Calculations on Au₃AgPb₄ (No. 146) (in the unit cell of Au₃AgSn₄) with PBEsol yield a ⟨dNN⟩ of 2.835 Å and an average first-shell bond length around the Pb site of 2.956 Å. Experimentally, As2Se3 (amorphous) at ambient pressure has an optical gap of 1.76 eV (298 K, Tauc gap). Calculations on arsenic triselenide (No. 12) (1.5 GPa) with B3LYP yield a computed E_gap of 1.42 eV. With AM05, we obtain for Pd₃Au₃In₂ (No. 47) (remark: doubtful: the k-mesh, or the interpolation on it, may be too coarse) a density of states within about 0.2 eV of the Fermi energy of 0.377 states/eV per atom. Calculations on Cd₄HgSe₂Te₃ (No. 160) (+1.2% [112̄0] uniaxial strain) with Stillinger-Weber (force field) yield a mean atomic volume of 31.5 Å^3/atom. Calculations on Sr₄BaO₅ (No. 87) with B1WC yield a computed direct band gap of 3.844 eV. Calculations on CdHgZn₂Te₄ (No. 8) (-0.5% (001) biaxial strain) with r2SCAN yield a first-shell Cd bond distance (max.) of 2.818 Å and a lattice strain perpendicular to the (001) planes of 0.527 %. With BEEF-vdW, we obtain for Sn₃Ge₂SiN₈ (No. 160) a computed E_gap of 0.79 eV. With PET-OMat-S (machine-learned potential), we obtain for Zr₁₂Al₅GaN₆ (No. 189) a ΔEf of -1.14 eV per atom. Calculations on RhCo₂ (No. 227) with PBEsol+SOC yield a net spin moment of 1.51 μ_B/atom. Calculations on CsSrBi (No. 129) (3 GPa) with PBEsol yield a mean atomic volume of 41.7 Å^3/atom. Calculations on RTP (RbTiPO₅) with PBEsol (remark: doubtful) yield an effective mass of electrons of 2.28 mₑ. Calculations on WRu₂Pt (No. 38) (-3% biaxial strain in (001), no Poisson relaxation) with PBEsol yield a density of states within about 0.2 eV of the Fermi energy of 0.735 states/eV per atom, an E_strain of 65.07 meV/atom and an average in-plane stress (tensile positive) of -26.06 GPa. Measurements on CuGaS2 (I-42d) find a volume of 18.72 Å³/atom (diffraction). With vdW-DF3-opt2, we obtain for chalcopyrite CuGaS2 (I-42d) a mean atomic volume of 18.7 Å^3/atom. Calculations on Mg2Al (Cmcm) with LDA (VWN) (remark: doubtful: it includes the strain energy of another functional's geometry) yield an energy per atom referenced to the C2/c structure of 1.04 meV/atom. With MACE-MPA-0 (machine-learned potential), we obtain for MnSn2TaO8 (Immm) a S-wave velocity of the polycrystalline material of 3.406 km s⁻¹ and a θD from the mean sound velocity of 492.0 K. Calculations on Cu₉In₄ (No. 215) with PET-OMAD-S (machine-learned potential) yield a mean atomic volume of 14.3 Å^3/atom. With LAK, we obtain for CaBi₂TiO₆ (No. 146) (remark: doubtful: it includes the strain energy of another functional's geometry) a ΔEf of -2.36 eV per atom. With r2SCAN, we obtain for SrNbSe₃ (No. 221) a mean atomic volume of 26.3 Å^3/atom. With mBEEF, we obtain for Mg₂Cd₅Te₇ (No. 160) (remark: doubtful: it includes the strain energy of another functional's geometry) a ΔEf of -0.69 eV per atom. Calculations on GaIn3N2Sb2 (Pm) with r2SCAN+rVV10 yield a mean atomic volume of 20.8 Å^3/atom. With r2SCAN+D3(BJ), we obtain for digallium pentatelluride (No. 36) (-0.8% [100] uniaxial strain) a mean atomic volume of 32.2 Å^3/atom. Calculations on NbPt5Pd2 (I4/mmm) with PBEsol yield a mean atomic volume of 15.1 Å^3/atom. Calculations on Co₃Ga₂ (No. 123) with r2SCAN (remark: doubtful) yield a ΔEf of -0.17 eV per atom. With HSE06, we obtain for Cs₂InBiI₆ (No. 225) (-3% (111) biaxial strain) a computed direct band gap of 1.026 eV, an E_strain of 3.021 meV/atom and an average in-plane stress (tensile positive) of -0.300 GPa. Calculations on HZO (No. 7) with r2SCAN yield a ΔEf of -3.85 eV per atom. With PBEsol, we obtain for Nb₂Cu₃Ni (No. 194) a ρ of 9.184 g/cm3, a ⟨dNN⟩ of 2.503 Å, a length of lattice vector a of 4.774 Å, a c of 7.973 Å and a mean bond length between the Ni site and its 6 nearest neighbours of 2.430 Å. With LDA, we obtain for CoNiW₂P₄ (No. 164) (1.5 GPa) a density of states within about 0.2 eV of the Fermi energy of 0.306 states/eV per atom. With HSE06, we obtain for BaSrMn₄O₈ (No. 162) a net spin moment of 1.14 μ_B/atom. In the lab, LaCl3 (P63/m) shows a band gap of 7.0 eV. With HSE06, we obtain for LaCl3 (P63/mmc) a computed E_gap of 4.92 eV. With r2SCAN, we obtain for Pt₅SnSb (No. 123) a length of lattice vector a of 4.009 Å, a c of 7.682 Å, a ρ of 16.36 g/cm3 and a ⟨dNN⟩ of 2.736 Å. With r2SCAN+D3(BJ), we obtain for C₆H₄BClF₃PO₂ (No. 15) a mean bond length between the P site and its 2 nearest neighbours of 1.727 Å. Calculations on Ag₃AuO₆ (No. 1) with PBEsol yield a θD from the mean sound velocity of 305.8 K.